DFT results

[HSE06@PBE] (110)-oriented LiAgCl2 surface (space group P4/mmm, no. 123), 5.3 Å film: calculated smallest direct gap = 4.357 eV
[LDA] (11-20)-oriented PbSnSeTe surface (space group R3m, no. 160), 4.4 Å film: calculated smallest direct gap = 1.110 eV
[HSEsol] GeBiSbTe4 (space group R3m, no. 160), two-dimensional (2D) nanosheet, 1 layer: calculated smallest direct gap = 1.269 eV; vs measured: bulk GeBiSbTe4 (trigonal, R-3m): band gap = 0.2 eV
[HSE06@PBE] yttrium tantalate (YTaO4) (space group P21/c, no. 14), (010) facet, 7.4 Å film: calculated smallest direct gap = 5.394 eV; vs measured: bulk YTaO4 (C2/c): band gap = 5.0 eV (transmittance)
[HSE06] Rb2PtS2 (space group Immm, no. 71): calculated smallest direct gap = 2.970 eV
[HSE06@PBE] BiSbSeTe2 (space group R3m, no. 160), two-dimensional (2D) nanosheet, 1 layer: calculated smallest direct gap = 1.454 eV
[GGA-PBE] tetragonal LaVO4 (space group I41/amd), (100) surface, 3.8 Å film: calculated smallest direct gap = 3.539 eV
[HSE06@PBE] Ge2SSe (space group Pmc21, no. 26): calculated smallest direct gap = 1.740 eV; vs measured: Ge2SSe (alloy, Pnma): smallest direct gap = 1.38 eV (polarised absorption and photoreflectance)
[GGA-PBEsol] epsilon-iron monosilicide (space group P213, no. 198) (remark: doubtful: the gap is so narrow that the bands may be crossed or inverted): calculated smallest direct gap = 0.152 eV; vs measured: smallest direct gap = 0.07 eV (cubic FeSi (B20), single crystal, 7 K, spectroscopic ellipsometry)
[PBEsol+D3] InGaSe2 (space group P3m1, no. 156): calculated smallest direct gap = 0.259 eV
[GGA-PBEsol] ZnCd2Hg3S3Te3 (space group Cm), (010) surface, 6.5 Å film: calculated smallest direct gap = 0.983 eV
[HSE06@PBE] clinoenstatite-type magnesium metagermanate: calculated smallest direct gap = 4.456 eV; vs measured: MgGeO3 (Pbca): optical gap = 5.68 eV (polycrystal, 295 K, diffuse reflectance)
[r²SCAN+D3(BJ)] β-Si3N4 (space group P63/m), (0001) surface, 7.3 Å film: calculated smallest direct gap = 2.318 eV; vs measured: bulk Si3N4 (Fd-3m): band gap = 5.05 eV
[HSE06] (001)-oriented orthorhombic sodium tantalate surface (space group Pnma, no. 62), 8.2 Å film: calculated smallest direct gap = 3.818 eV; vs measured: bulk NaTaO3 (orthorhombic, Pnma): band gap = 4.1 eV (direct)
[r²SCAN] (11-20)-oriented SnGe4SeTe4 surface (space group R3m, no. 160), 6.3 Å film: calculated smallest direct gap = 0.948 eV
[PBE+D3(BJ)] 3R-molybdenum disulfide (space group R3m, no. 160), two-dimensional (2D) nanosheet, 5 layers: calculated smallest direct gap = 1.447 eV